Computed values

Calculations on CuGaI3Br in Cm with PBE+D3(BJ) (remark: doubtful: the cell and its end members may not have kept one structure) yield a ΔH_mix relative to CuGaBr4 (C2/m) and CuGaI4 (C2/m) of 3.212 meV/atom. With DFT-r2SCAN, we obtain for SnGeSi(11-20) surface in P3m1 (8.3 Å film, hydrogen-capped) an ionization potential (IP) of 4.69 eV. With PET-OMat-S (machine-learned potential), we obtain for In5P2AsSb2 in Cm a formation energy per atom of -0.16 eV/atom. Calculations on a slab cut parallel to the (11-20) plane of ordered Sc0.5Al0.5N (about 8 Å thick ({110} on the underlying cubic axes)) with DFT-PBE yield a theoretical Eg of 0.70 eV. Calculations on neutral Va_{O} (site 1 of 2) in SiO2 in I-4 (36-atom cell, O-rich) with DFT-PBE (remark: doubtful: it includes the strain energy of another functional's geometry) yield a defect formation energy of 5.07 eV. With PET-MAD-S 1.6 (machine-learned potential), we obtain for neutral Va_{Sb} (8-fold site) in CuHf2Sb3 in P-4m2 (24-atom cell, from the pure elements) a defect formation energy of 3.01 eV. Calculations on neutral C_{Si} in 2H-SiC (36-atom cell) with DFT-PBE yield an average nearest-neighbor outward relaxation at the defect site of -0.208 Å and a greatest distance moved by any host atom of 0.209 Å. With PBE+D3, we obtain for wurtzite AlP(10-10) surface in P63mc (10.0 Å film) a surface energy γ of 0.96 J/m^2. Calculations on CoPd(110) surface in Pmmm (6.4 Å film) with optB88-vdW yield a magnetic moment per atom of 1.07 μ_B/atom. With DFT (LDA), we obtain for a 2D slab of ordered GeSe0.75S0.25 a formation energy per atom of -0.15 eV/atom. With PBE+D3(BJ), we obtain for ordered Ga0.6Al0.4As0.6Sb0.4(11-20) surface in R3m (4.1 Å film) (remark: doubtful: it includes the strain energy of another functional's geometry) a surface energy γ of 0.65 J/m^2. Calculations on IrInBi(110) surface in F-43m (6.8 Å film) with DFT (LDA) yield a surface energy γ of 0.97 J/m^2. Calculations on a 2D slab of TaSTe in R3m (1 layer) with r2SCAN+D3(BJ) yield an average nearest-neighbor distance of 2.578 Å, a thickness between the outermost atoms of 3.339 Å and an a-axis length of 3.508 Å. With PET-OMat-S (machine-learned potential), we obtain for TaNb2C3(10-10) surface in P-3m1 (10.9 Å film) a surface energy γ of 2.90 J/m^2. Calculations on Sc2AlN3 in C2/m with PET-MAD-S 1.6 (machine-learned potential) yield a modulus of rigidity (Hill average) of 171.1 GPa, a VRH Young's modulus of 402.8 GPa and a maximum zone-centre vibrational frequency of the computational cell of 679.3 cm⁻¹. With AM05, we obtain for ScCu2AlO4(11-20) surface in P-3m1 (4.5 Å film) an ionization potential (IP) of 4.14 eV. Calculations on delafossite AgAlO2 in R-3m with WC yield a theoretical Eg of 1.47 eV. Measurements on AgAlO2 (R-3m) find a band gap of 3.2 eV (3-layer polytype, powder, diffuse reflectance). Calculations on ordered In0.25Ga0.25Al0.5Sb(11-20) surface in R3m (6.6 Å film) with DFT-PBEsol yield a surface energy γ of 0.57 J/m^2. Calculations on diamond cubic Si(110) surface (13.6 Å film, hydrogen-capped) with PET-OMat-S (machine-learned potential) yield a surface energy γ relative to the bulk crystal and gas-phase H2 of 0.087 J/m^2. With DFT-PBEsol, we obtain for CuH(10-10) surface in P63mc (4.9 Å film) a slab thickness d between the centres of the outermost atoms of 3.840 Å and a separation of the closest pair of atoms of 1.659 Å. With DFT-PBEsol, we obtain for ordered Sn0.25Ge0.75(11-20) surface in R3m (8.3 Å film, hydrogen-capped) a surface energy γ relative to the bulk crystal and gas-phase H2 of 0.356 J/m^2. Calculations on a 2D slab of BiSb3S3Te3 in Cm (1 layer) with PBE+D3(BJ) yield an energy of cleavage of 0.45 J/m^2. With PBE+D3, we obtain for neutral Ge_{Si} in ordered Ge0.5Si0.5O2 in Pc (24-atom cell, from the pure elements) (remark: doubtful: it includes the strain energy of another functional's geometry) a defect formation energy of 3.37 eV. Calculations on a 2D slab of GeBi2Te4 with DFT (LDA) yield an ionization potential (IP) of 5.37 eV. With WC, we obtain for a slab cut parallel to the (110) plane of TlI (about 15 Å thick, with In for the outermost Tl) an ionization potential (IP) of 5.05 eV. Calculations on LiSbSe2(010) surface in P21/m (11.5 Å film) with rev-vdW-DF2 yield an ionization potential (IP) of 5.14 eV. Calculations on In2NP in P3m1 with DFT-r2SCAN yield a theoretical Eg of 0.00 eV. Calculations on a sheet of InGaS2 in R3m (2 layers) with PBE+D3(BJ) (remark: doubtful) yield an ionization potential (IP) of 6.32 eV. Calculations on neutral Va_{Bi} in cubic Li3Bi (32-atom cell) with DFT-PBEsol (remark: doubtful: the moment doesn't fit the electron count, so bands are partly filled on this k-mesh) yield a theoretical energy of the lowest unoccupied state relative to the highest occupied state of 0.000 eV. Calculations on a neutral Nb vacancy in Ti2NbN3 in P-1 (24-atom cell) with WC yield a N(E) within ~0.4 eV of EF of 0.368 states/eV per atom. Calculations on a slab cut parallel to the (111) plane of Ni (about 12 Å thick) with DFT-PBEsol yield a magnetic moment per atom of 0.68 μ_B/atom. Calculations on a 2D slab of gamma-InSe in R3m (2 layers) with PBE+D3(BJ) yield an average nearest-neighbor distance of 2.661 Å, a thickness between the outermost atoms of 13.70 Å and an average spacing between adjacent layers of 8.322 Å.